DFT results

| Formula | Space group | Case | Method | Remark | Result | experimental value |
|---|---|---|---|---|---|---|
| monoclinic BaCd$_{4}$Si$_{4}$Sr | Cm, #8 | +1% (001) biaxial strain | PBE+D3 | - | calculated band gap E$_{g}$ 0.00 eV | - |
| ReMo₃S₈ | Imm2, No. 44 | uniaxial strain ε = +1.5% along [100] | r2SCAN | doubtful | average DOS within approximately ±0.4 eV of the Fermi level 0.243 states/eV per atom | - |
| tetragonal Al$_{3}$AsP$_{2}$ | I$\bar{4}$m2, #119 | - | GFN1-xTB (tight binding) | - | c$_{44}$ 45.46 GPa; Poisson's ratio (Hill) 0.284; Vickers hardness H$_{V}$ from an empirical formula 5.256 GPa; longitudinal acoustic velocity (polycrystalline average) 6.414 km s⁻¹; v$_{t}$ (polycrystal) 3.521 km s⁻¹; θ$_{D}$ from elastic constants 420.4 K | - |
| monoclinic Mo$_{2}$S$_{8}$SnTi | C2/m, #12 | [100] axis strained by +2.25%, remaining dimensions unchanged | GFN1-xTB (tight binding) | doubtful: it relaxed to a cell whose proportions differ from the given one's by over 8% | average DOS within approximately ±0.4 eV of the Fermi level 0.696 states/eV per atom; strain energy E$_{s}$ 2.023 meV/atom; axial stress under uniaxial loading (tensile positive) 1.181 GPa | - |
| tetragonal LiNaTe | P4/nmm, #129 | - | PBE+SOC | - | lowest zone-center optical phonon frequency (negative if imaginary) 68.88 cm^-1 | - |
| In2GaSb3 | P3m1 | - | PBEsol | - | lowest zone-center optical phonon frequency (negative if imaginary) 22.84 cm^-1 | - |
| hexagonal tantalum nitride | P6$_{3}$/mmc, #194 | - | PBEsol | - | calculated density 15.24 g cm⁻³; ⟨d$_{NN}$⟩ 2.222 Å; a-axis lattice constant 2.892 Å; c-axis length 5.862 Å; average distance from the Ta site to its 6 nearest neighbors 2.222 Å | a = 3.048, c = 4.918 Å (diffraction); TaN (phase not stated): density 14.1 g/cm³ (X-ray density) |
| tetragonal Al$_{2}$AsP | P$\bar{4}$m2, #115 | - | MS2 | - | calculated band gap E$_{g}$ 1.62 eV | - |
| Ga3AlAs4 | Cm | Cm order with 46% unlike pairs | PBE+D3(BJ) | - | calculated band gap E$_{g}$ 0.68 eV | Ga0.75Al0.25As (alloy, F-43m): band gap 1.81 eV (film, 300 K, direct, reflectivity) |
| zirconium diselenide | - | sheet, uniaxial strain ε$_{xx}$ = +2.4%, x ∥ shortest lattice vector | PBEsol | without LO-TO splitting | top zone-centre optical mode 252 cm^-1 | - |
| orthorhombic Au$_{4}$CeSi$_{2}$ | Cmmm, #65 | -3% (100) biaxial strain | SevenNet-l3i5 (machine-learned potential) | - | strain energy E$_{s}$ 12.80 meV/atom; half-trace of the in-plane stress tensor (compression negative) -3.877 GPa | - |
| trigonal S$_{4}$SnTe$_{4}$W$_{3}$ | P3m1, #156 | - | r2SCAN+D3(BJ) | - | formation enthalpy -0.34 eV/atom | - |
| trigonal Co$_{2}$Ir | P3m1, #156 | under uniaxial strain of -0.5% in the [1$\bar{1}$00] direction | PBE | - | volume 12.4 Å³/atom | - |
| antiperovskite CLa$_{3}$Pb | - | - | PBE | - | Poisson's ratio (Hill) 0.235; longitudinal acoustic velocity (polycrystalline average) 3.947 km s⁻¹; v$_{t}$ (polycrystal) 2.324 km s⁻¹; θ$_{D}$ from elastic constants 248.7 K | - |
| tetragonal BInP$_{2}$ | P$\bar{4}$m2, #115 | - | PBE | - | incompressibility 93 GPa | - |
| In3BAs4 | Pm | +4.5% uniaxial strain along [010] | LDA | - | strain energy E$_{s}$ 10.74 meV/atom; axial stress under uniaxial loading (tensile positive) 3.139 GPa | - |